orthorhombic SO<sub>2</sub> (sulphur dioxide) [Aea2]; r2SCAN; electronic permittivity by r2SCAN 2.48
orthorhombic Ca<sub>3</sub>Rh<sub>8</sub>B<sub>6</sub> [Fmmm]; r2SCAN; volume 13.4 Å³/atom; vs lab value: volume 13.37 Å³/atom (diffraction)
orthorhombic K<sub>2</sub>CuP [Cmcm]; r2SCAN; binding energy of a hydrogen-like donor 78.35 meV; orbital radius of a hydrogen-like donor 9.3 Å; static permittivity that screens a point charge 10.1
Ho2Zr2O7 [Fd-3m]; G0W0@r2SCAN (remark: 4f levels left out); least direct gap by G0W0 from r2SCAN 4.78 eV; excess of the least direct gap over the band gap by G0W0 from r2SCAN 0.05 eV
BiSbCI2 [P3m1]; r2SCAN+rVV10; net moment 0.00 μB/atom
AgICl2 [C2/m]; r2SCAN+D4; field gradient Vzz at I 191.93 10²¹ V/m²; asymmetry η of the gradient at I 0.02; frequency of ¹²⁷I's highest NQR line 957.8 MHz
monoclinic PdZr<sub>2</sub>SeS<sub>3</sub> [Pm]; r2SCAN; hole mass in the heaviest direction 2.89 mₑ; density-of-states mass of the holes 1.18 mₑ; holes' distance to the next band at their edge 0.08 eV; holes' least distance to the next band, among the states near their edge 0.08 eV
tetragonal BaTiO<sub>3</sub> (BTO) [I4cm]; HSE06; calculated least direct gap 3.53 eV; vs lab value: BaTiO3 (P4mm): smallest direct gap 3.05 eV (298 K, optical absorption)